PBE+D3(BJ) run on monoclinic ordered HfS₀.₂₅Se₁.₇₅ in Cm, no. 8, +1.2% biaxial strain in the (100) plane finished: directionally averaged hole effective mass (harmonic mean) = 0.426 m_e, ΔE vs. the undeformed cell = 2.459 meV atom⁻¹, average in-plane normal stress (+ tensile, − compressive) = 1.642 GPa
PET-MAD-S 1.6 (machine-learned potential) run on hexagonal ordered Pd₂Ge₀.₅Si₀.₅ in P6̄m2, no. 187, at 3 GPa finished: cell volume per atom = 14.2 Å^3/atom
DFT (PBEsol) run on Rb2OsCl3Br3 in Fmm2, on the lattice of K2OsCl3Br3 finished: computed band gap E_g = 0.00 eV
PET-MAD-S 1.6 (machine-learned potential) run on Cu2NbN2Br in P-6m2, +3% biaxial strain in the (10-10) plane finished: ΔE vs. the undeformed cell = 16.59 meV atom⁻¹, average in-plane normal stress (+ tensile, − compressive) = 6.931 GPa
PET-OMat-S (machine-learned potential) run on rhombohedral Cu₂PtWO₆ in R3̄, no. 148 finished: modulus of rigidity (Hill average) = 70.14 GPa, Young's modulus E in the Hill approximation = 187.0 GPa
TPSS run on rhombohedral AlBN₂ in R3m, no. 160, -2% biaxial strain in the (0001) plane finished: average electron effective mass = 0.42 m_e
PBE+D3(BJ) run on cubic SrSnO₃ in Pm3̄m, no. 221 (remark: doubtful: it includes the strain energy of another functional's geometry) finished: heat of formation = -2.28 eV per atom
DFT (PBEsol) run on brownmillerite Ba₂In₂O₅, -0.75% uniaxial strain along [100] finished: cell volume per atom = 16.8 Å^3/atom [experiment: unstrained Ba2In2O5 (Ima2): volume = 16.97 Å³/atom (diffraction)]
hybrid DFT (HSE06) run on Li3SbTe3S in R3m finished: computed band gap E_g = 1.09 eV
PET-OMAD-S (machine-learned potential) run on monoclinic ordered In₀.₁₂₅Ga₀.₃₇₅Al₀.₅N in Cm, no. 8, +1.5% uniaxial strain along [001], other dimensions held finished: ΔE vs. the undeformed cell = 2.522 meV atom⁻¹, longitudinal stress in uniaxial tension (+) or compression (−) = 4.698 GPa
DFT (PBE) run on orthorhombic RuCoB in Fmmm, no. 69 finished: heat of formation = -0.11 eV per atom
PET-MAD-S 1.6 (machine-learned potential) run on Ge2SSe, sheet, +2% biaxial strain in its plane (remark: doubtful: it relaxed to a cell whose proportions differ from the given one's by over 8%) finished: lowest zone-centre optic mode frequency (negative when imaginary) = 37.65 cm⁻¹